| crystal | space group | method | remark | volume [Å^3/atom] | measured |
|---|---|---|---|---|---|
| LaCuO3 | Pbcm | HSE06 | - | 13.8 | LaCuO3 (P4/mmm): volume 11.59 Å³/atom (diffraction) |
| Tl2ZrBr6 | R-3 | r²SCAN+rVV10 | - | 31.8 | - |
| Rb2OsO4 | I-42m | HSE06 | - | 25.9 | - |
| CaB2C2 | I4/mcm | PET-OMat-S (machine-learned potential) | - | 10.7 | - |
| MnPd4Cu4 | I4/mmm | MACE-MPA-0 (machine-learned potential) | - | 13.9 | - |
| Ta4IrRhNi16 | P-1 | r2SCAN | - | 12.0 | - |
| HfZr2S3Se3 | Cm | HSE06+D3 | - | 24.5 | - |
| Zr4AsN2S | P-6m2 | r²SCAN+D3(BJ) | - | 15.2 | - |
| La4AsPSe2 | C2 | PET-OMAD-S (machine-learned potential) | - | 27.8 | - |
| BaGaAlSe4 | P4/nbm | PET-OMAD-S+D3(BJ) (machine-learned potential) | - | 26.6 | - |
| Hf2ZnAl3 | R-3m | r2SCAN | - | 16.7 | - |
| RbGeF2Cl | P2_1/m | HSE06 | - | 25.7 | - |
| CuAlSTe | Ama2 | PET-MAD-S 1.6 (machine-learned potential) | - | 22.6 | - |
| AgSn2Bi | P2_1/m | PET-OMAD-S (machine-learned potential) | - | 25.0 | - |
| In3Bi3Te5Se | Cm | r2SCAN | - | 34.7 | - |
| Sr2Mg2SiSn | P2_1/m | r2SCAN | - | 28.1 | - |
| ZnGeCS | P3m1 | PBEsol | - | 15.0 | - |
| K4Na2PBi | Amm2 | MACE-MPA-0 (machine-learned potential) | - | 35.5 | - |
| MoPt2Se2S3Te | P1 | r²SCAN+rVV10 | - | 21.9 | - |
| PdTeO3 | C2/m | rVV10 | doubtful: a reported test of magnetic order or of stability may not show what is said of it | 14.5 | - |
| K2NbBr2I4 | C2/m | PET-OMAD-S (machine-learned potential) | - | 35.4 | - |
| BaAgP | P6_3/mmc | r²SCAN+SOC | - | 26.2 | volume 25.76 Å³/atom (diffraction) |
| La2Cu4AsP3 | Amm2 | r2SCAN | - | 17.5 | - |
| Ag3Pd2Sn | C2 | HSE06 | - | 17.2 | - |